trigonal Ti₂CN₄ (space group P3̄m1) (constrained to the Hf₂CN₄ lattice) was studied in GLLB-SC, where its computed direct band gap equals 2.451 eV.
Au2WS4 (space group I-42m) (on the lattice of Ag2WS4) was studied in r2SCAN+rVV10, where its computed direct band gap equals 1.434 eV.
Pb2BiNbO6 (space group C2/m) (on the lattice of Ba2BiNbO6) was studied in TPSSh, where its computed direct band gap equals 2.591 eV.
Within r2SCAN, rhombohedral ordered Sc₀.₂In₀.₆Ga₀.₂N (space group R3m) is found to have a computed direct band gap of 0.682 eV.
Within rSCAN, monoclinic ZnGaAlS₂O₂ (space group C2) ((001) biaxial strain, ε = -1%) is found to have a computed direct band gap of 2.098 eV.
Ruddlesden–Popper NaLaTiO₄ was studied in HSE06, where its computed direct band gap equals 4.074 eV.
Within HSEsol+SOC, rhombohedral InSbGeTe₄ (space group R3m) ((0001) biaxial strain, ε = -1%) is found to have a computed direct band gap of 0.468 eV.
Within PBEsol, Hf2N2Se (space group P63/mmc) (+1.5% biaxial strain in the (0001) plane) is found to have a computed direct band gap of 1.665 eV.
orthorhombic boron nitride (space group Fmm2) was studied in DD-RSH-CAM, where its computed direct band gap equals 7.283 eV. In experiments on BN (hexagonal layered, P63/mmc), the smallest direct gap is 6.36 eV (film, 300 K, photocurrent excitation spectroscopy).
Within HSE06, PbCdSnS3 (space group P3m1) is found to have a computed direct band gap of 0.842 eV.
monoclinic ordered PbS₀.₂Se₀.₈ (space group C2/m) was studied in HSE06, where its computed direct band gap equals 0.793 eV.
tetragonal YZnAsO (space group P4/nmm) was studied in PBEsol, where its computed direct band gap equals 1.169 eV. Measurements on it find a band gap of 1.9 eV (optical).